Simulation summary

PBEsol+D3 predicts that ferroelectric sodium nitrite (at p = 10 GPa) (remark: without LO-TO splitting) has a highest optical phonon frequency at Γ of 1362 cm⁻¹. In experiments on NaNO2 (Imm2) at ambient pressure, the highest zone-centre phonon is 1327 cm⁻¹ (powder, Raman).

r²SCAN predicts that Mg₂CdZnSe₃S (space group Cm, monoclinic) has a directionally averaged hole effective mass (harmonic mean) of 0.558 m₀, a highest Γ-point phonon frequency of the simulation cell of 334.4 cm⁻¹ and an alloy formation enthalpy from the Cm parent compounds Mg₂CdZnSe₄ and Mg₂CdZnS₄ of -7.207 meV per atom.